Calculated properties

Task: estimate the SevenNet-0+D3(BJ) (machine-learned potential) result for AlGa3In2P6 (space group P3m1, #156) (remark: without LO-TO splitting).
Answer: top zone-centre optical mode 400 cm^-1

Q: What does PET-OMat-S (machine-learned potential) give for TaW5N6 (space group Cm) (remark: without LO-TO splitting)?
A: The top zone-centre optical mode is 563 cm^-1.

Q: What does PBE+D3(BJ) give for RbAgCl2 (space group P-3m1) (remark: without LO-TO splitting)?
A: The top zone-centre optical mode is 179 cm^-1.

Task: estimate the MACE-MPA-0 (machine-learned potential) result for GeO6SiSn (space group P2, #3) (remark: without LO-TO splitting).
Answer: top zone-centre optical mode 1029 cm^-1

Q: What does GGA-PBE give for rock-salt CZr (remark: without LO-TO splitting)?
A: The top zone-centre optical mode is 421 cm^-1.
Measurements on it find a zone-centre TO phonon of 434 cm⁻¹ (zone-centre optical mode, TO and LO not distinguished).

Task: estimate the MACE-MPA-0+D3(BJ) (machine-learned potential) result for Hg4SeTe3 (space group R3m, #160) (remark: without LO-TO splitting).
Answer: top zone-centre optical mode 154 cm^-1

Q: What does GGA-PBE give for Hf2O8SiSn (space group I-4m2, #119) ((001) in-plane biaxial strain of +1.5%) (remark: without LO-TO splitting)?
A: The top zone-centre optical mode is 903 cm^-1.

Q: What does MACE-MPA-0 (machine-learned potential) give for Al2InN3 (space group Cmc21) (-1.5% biaxial strain in the (001) plane) (remark: without LO-TO splitting)?
A: The top zone-centre optical mode is 720 cm^-1.

Task: estimate the GGA-PBEsol result for InN2Sc (space group P3m1, #156) (remark: without LO-TO splitting).
Answer: top zone-centre optical mode 561 cm^-1

Q: What does MACE-MPA-0 (machine-learned potential) give for Be3In (space group P-6m2, #187) (at the lattice parameters of Be3Al) (remark: doubtful: it relaxed to a cell whose proportions differ from the given one's by over 8%; without LO-TO splitting)?
A: The top zone-centre optical mode is 694 cm^-1.

Q: What does r²SCAN give for GeSi3 (space group P-4m2, #115) ((100) in-plane biaxial strain of +1.2%) (remark: without LO-TO splitting)?
A: The top zone-centre optical mode is 488 cm^-1.
Experimentally, Si0.75Ge0.25 (diamond-type random alloy, Fd-3m) has a highest zone-centre phonon of 502 cm⁻¹ (film, 300 K, Raman scattering).

Task: estimate the SevenNet-0 (machine-learned potential) result for Fe2CoNi (space group R-3m) (remark: without LO-TO splitting).
Answer: top zone-centre optical mode 300 cm^-1